Calculated properties

Calculations on the Ni₅Th (213̄1) surface (space group P6/mmm) with DFT-r2SCAN yield an E_vac − E_F of 4.01 eV.
Calculations on the GaIrTi₆ (201) surface (space group Pm3̄) with DFT-r2SCAN yield a surface energy per unit area of 2.14 J/m^2.
As measured, Cu2ZnSiTe4 (tetragonal, I-42m) has a band gap of 1.47 eV. With DFT-r2SCAN, we obtain for Cu2ZnSiTe4 (space group I-4) a calculated band gap of 0.73 eV.
Experimentally, MnPd (CuAuI type, P4/mmm) has an ordered moment of 4.4 μB (for Mn, 298 K, neutron diffraction). With DFT-r2SCAN, we obtain for L10 MnPd (space group P4/mmm) a largest atomic magnetic moment of 4.13 μB, a volume magnetization μ_0M of 0.00 T, an abs((N_↑ − N_↓)/(N_↑ + N_↓)) at E_F of 0.00 % and an energy of the lowest non-ferromagnetic order relative to the ferromagnetic state of -160 meV per magnetic atom.
Calculations on Li5AsSe4Cl2 (space group Amm2) with r2SCAN+rVV10 yield a net spin moment of 0.00 μB/atom.
Calculations on Bi4SnTe7 (space group P-3m1) with DFT-HSE06 (remark: without spin-orbit coupling) yield a calculated band gap of 0.81 eV.
With r2SCAN+rVV10, we obtain for Te₁₇Se₁₂ (space group P1) a shear elastic modulus of 6 GPa and an E-modulus of 15 GPa.
With DFT-r2SCAN, we obtain for the CoV₈ (101̄1) surface (space group R3̄) an E_vac − E_F of 3.98 eV.
Calculations on SnSr₃S₄ (space group Cmmm) with AFQMC on cohesion (with the RPA's size correction) yield an AFQMC cohesive energy of 4.53 eV/atom and a correlation fraction of the cohesive energy (E_coh^corr/E_coh) of 34 %.
With r2SCAN+rVV10, we obtain for LiSnCl3 (space group R3c) a net spin moment of 0.00 μB/atom.
With DFT-r2SCAN, we obtain for the BeOs₃Ti₄ (110) surface (space group P4/mmm) a surface energy per unit area of 2.94 J/m^2.
In the lab, InNaSi2O6 (C2/c) shows a density of 4.13 g/cm³ (pyroxene, calculated from X-ray cell). Calculations on InNaSi₂O₆ (space group C2/c) with DFT-r2SCAN yield a ρ of 4.13 g/cm^3, a formation energy with respect to competing phases of -23 meV per atom and a cohesive energy (E_coh) of 5.62 eV/atom.
With DFT-HSE06, we obtain for Mg3Ni3MnO8 (space group R-3m) a ΔH_f of -2.08 eV/atom.
Calculations on delafossite ErKSe₂ with a fit to the RPA's screening (on r2SCAN's bands) yield a screening wave vector of 1.21 Å⁻¹.
Calculations on the Th₂Si₃ (013) surface (space group Imm2) with DFT-r2SCAN yield a surface energy per unit area of 1.09 J/m^2.
Calculations on Ga₃FeMn₂ (space group P4/mmm) with the RPA on formation and cohesion (on r2SCAN's orbitals) yield a RPA atomization energy per atom of 3.08 eV/atom.
With the learned potential PET-OMATPES (at r2SCAN's structures), we obtain for MnNiSi (space group Pnma) a formation energy predicted by a machine-learning potential of -0.574 eV/atom and a pressure predicted by a machine-learning interatomic potential for the DFT-relaxed cell of 0.6 GPa.
With DFT-r2SCAN, we obtain for ZrB (space group R-3m) an average volume per atom of 13.9 Å3/atom.
With rev-vdW-DF2, we obtain for GaHf₂Sb₃ (space group P4̄m2) an average volume per atom of 22.1 Å3/atom.
With DFT-r2SCAN, we obtain for the BiLuBa₂O₆ (112̄0) surface (space group R3̄) a surface energy per unit area of 1.22 J/m^2.
With DFT-r2SCAN, we obtain for the Fe₂LaH₆ (0001) surface (space group P6/mmm) an E_vac − E_F of 2.31 eV.
With DFT-r2SCAN, we obtain for AuBe5-type Ni₅Zr a ρ of 8.70 g/cm^3, a formation energy with respect to competing phases of 0 meV per atom, a cohesive energy (E_coh) of 5.13 eV/atom and a DOS(E_F) of 0.68 per eV per atom.
With DFT-r2SCAN, we obtain for Au₄LaSr₃ (space group Im3̄m) a net spin moment of 0.00 μB/atom.
With DFT-r2SCAN, we obtain for Rb2Mg3H8 (space group C2/m) (remark: the crystal is unstable) a ΔE for H₂ release of 0.41 eV per molecule.
Calculations on CoFe₃ (space group P4/mmm) with r2SCAN, quasi-harmonic to first order yield a mean linear thermal expansion coefficient at 300 K from r2SCAN of 10.3 10⁻⁶/K, an average linear thermal expansion coefficient from 300 to 1000 K calculated with r2SCAN of 11.3 10⁻⁶/K, a r2SCAN Grüneisen parameter γ at 300 K of 1.78 and a r2SCAN thermal pressure coefficient at 300 K of 5.83 MPa/K.
With r2SCAN+rVV10, we obtain for GaMgLa (space group P6̄2m) a shear elastic modulus of 37.9 GPa and an E-modulus of 92 GPa.
With r2SCAN+U, we obtain for MgFeGaO4 (space group Imma) a ΔH_f of -2.26 eV/atom.
Calculations on W3NiB3 (space group Cmcm) with DFT-r2SCAN yield a ΔH_f of -0.44 eV/atom.
When MnLaSi2 (Cmcm) is measured, the volume is 18.86 Å³/atom (293 K, diffraction). With revTPSS, we obtain for MnLaSi₂ (space group Cmcm) an average volume per atom of 18.1 Å3/atom.
Calculations on BaCdPF (space group P4/nmm) with AMSET (on r2SCAN's bands) yield an electron mobility in the cell of 67.5 cm²/(V s) and a hole mobility μ_p in the solar cell of 15.0 cm²/(V s).
With DFT-r2SCAN, we obtain for the Fe₅Si₂B (101) surface (space group I4/mcm) a surface energy per unit area of 1.93 J/m^2.
Calculations on Co₂Mn (space group P3̄m1) with DFT-r2SCAN yield an average volume per atom of 11.8 Å3/atom.